Calculated properties

## HfZrSe4 in Cmmm
LAK results
theoretical band-gap energy: 0.37 eV

## BaAl2SnO6 in R32, No. 155
rSCAN results
theoretical band-gap energy: 0.77 eV

## orthorhombic perovskite BaTiO3
PBE results
theoretical band-gap energy: 2.31 eV
experimental value: BaTiO3 (tetragonal, P4mm): band gap 3.3 eV

## ordered Hf0.5Zr0.5O2 in P-4m2, No. 115, ε = +3.6% along [001], all other strain components zero
HSE06@PBE results
theoretical band-gap energy: 6.39 eV

## 4H-Ge in P63/mmc, +0.75% biaxial strain in the (0001) plane
PBE0 results
remark: doubtful: the step to a band edge, which was taken from another method's bands, may not hold here
theoretical band-gap energy: 0.35 eV

## FeNi2 in I4/mmm, No. 139
MS2 results
theoretical band-gap energy: 0.00 eV

## HfMnGa2 in Cmmm, No. 65, using the TiMnGa2 cell parameters
PBEsol results
theoretical band-gap energy: 0.00 eV

## LaBiIn2O6 in R32, No. 155
PBE results
theoretical band-gap energy: 1.94 eV

## yavapaiite-type BaGeP2O8 in C2/m, -1% uniaxial strain along [100]
PBEsol results
theoretical band-gap energy: 4.45 eV

## Sr3ScNbO7 in I4mm, No. 107
PBEsol results
theoretical band-gap energy: 0.48 eV

## In3PAs2 in P3m1
B3LYP results
theoretical band-gap energy: 0.67 eV
experimental value: In3PAs2 (alloy, F-43m): band gap 0.7 eV (0 K, transmission edge and photoluminescence)

## LaIrSi3 in I4mm, No. 107, (110) plane strained biaxially by -2.25%
vdW-DF-cx results
theoretical band-gap energy: 0.00 eV
experimental value: unstrained LaIrSi3 (I4mm): band gap 0 eV (a metal, no gap)